Simulation summary

Within DFT (PBEsol), iron platinum (space group #187) (under an applied pressure of 8 GPa) is found to have a magnetization M of 1.52 μB per atom. In experiments on FePt (P4/mmm) at ambient pressure, the net moment is 1.7 μB/atom.
cesium manganese triiodide (space group #194) (sheared by +1.2% between the [1-100] and [0001] axes) was studied in DFT-LDA, where its magnetization M equals 0.00 μB per atom.
trinickel tellurate (space group #146) ((0001) in-plane biaxial strain of -2%) was studied in DFT (PBEsol), where its magnetization M equals 0.20 μB per atom.
FeNi (space group #221) (at the lattice parameters of FePd) was studied in DFT (PBEsol), where its magnetization M equals 1.84 μB per atom. When unstrained Fe0.5Ni0.5 (alloy, Fm-3m) is measured, the saturation moment per atom is 1.56 μB (single crystal, 300 K, disordered, volume magnetization).
Within revTPSS, manganese metagermanate ilmenite (-1.2% uniaxial deformation along [0001]) is found to have a magnetization M of 0.00 μB per atom.
rock-salt neodymium monoselenide (space group #225) was studied in DFT (PBE), where its magnetization M equals 1.85 μB per atom.
Within DFT (PBE), Ti2V2Ru3Co5 (space group P63/mmc) is found to have a magnetization M of 0.46 μB per atom.
CdMnS2 (space group #12) ((001) plane strained biaxially by +3%, remaining dimensions unchanged) was studied in DFT-LDA, where its magnetization M equals 0.00 μB per atom.
GdBi3Fe4O12 (space group #6) was studied in PBE+U, where its magnetization M equals 0.35 μB per atom.
Fe2Co2Au3 (space group I4mm) was studied in DFT (PBEsol), where its magnetization M equals 1.34 μB per atom.
Fe5Co4Ni (space group #65) ((001) in-plane biaxial strain of +2.4%) was studied in DFT (PBE), where its magnetization M equals 2.13 μB per atom. Experiment gives unstrained Fe5Co4Ni (alloy, Im-3m) a saturation moment per atom of 2.126 μB (300 K, VSM saturation at room temperature).
Within r2SCAN meta-GGA, Fe6CuSn4 (space group R-3m) (at 20 GPa) is found to have a magnetization M of 1.19 μB per atom.
AgCuCr2Se4 (space group #8) ((001) in-plane biaxial strain of +1%) was studied in DFT-LDA, where its magnetization M equals 0.75 μB per atom.
Within DFT (PBE), VP2O7 (space group #4) ((100) plane strained biaxially by +2.4%, remaining dimensions unchanged) is found to have a magnetization M of 0.10 μB per atom.
Within DFT (PBE), Fe5Co2 (space group #69) ((001) in-plane biaxial strain of -2.4%) is found to have a magnetization M of 2.21 μB per atom.
Within DFT (PBE), cubic double perovskite La2MnCoO6 (space group Fm-3m) (remark: doubtful) is found to have a magnetization M of 0.60 μB per atom. In experiments on La2MnCoO6 (P21/c), the saturation moment per atom is 0.568 μB (powder, 5 K, vibrating-sample magnetometry at 5 T).
VSSe (space group #187) ((0001) in-plane biaxial strain of -2%) was studied in LDA (VWN), where its magnetization M equals 0.00 μB per atom.
Cr5FeAs3 (space group #44) was studied in DFT (PBE), where its magnetization M equals 0.49 μB per atom.
Co2CuIn (space group #156) (at the lattice parameters of Co2CuAl) was studied in DFT (PBEsol), where its magnetization M equals 0.73 μB per atom.
Within DFT (PBE), a sheet of CuCo2I6 (remark: doubtful) is found to have a magnetization M of 0.15 μB per atom.
Nb2Mn4FeCo (space group #1) was studied in DFT (PBE), where its magnetization M equals 0.62 μB per atom.
Y6PtNi12Al4 (space group #229) was studied in DFT (PBE), where its magnetization M equals 0.00 μB per atom.
rutile-type vanadium difluoride ((001) in-plane biaxial strain of +0.5%) was studied in TPSS, where its magnetization M equals 1.00 μB per atom.
Within rev-vdW-DF2, scacchite (manganese dichloride) (at the lattice parameters of CdCl2) is found to have a magnetization M of 1.67 μB per atom.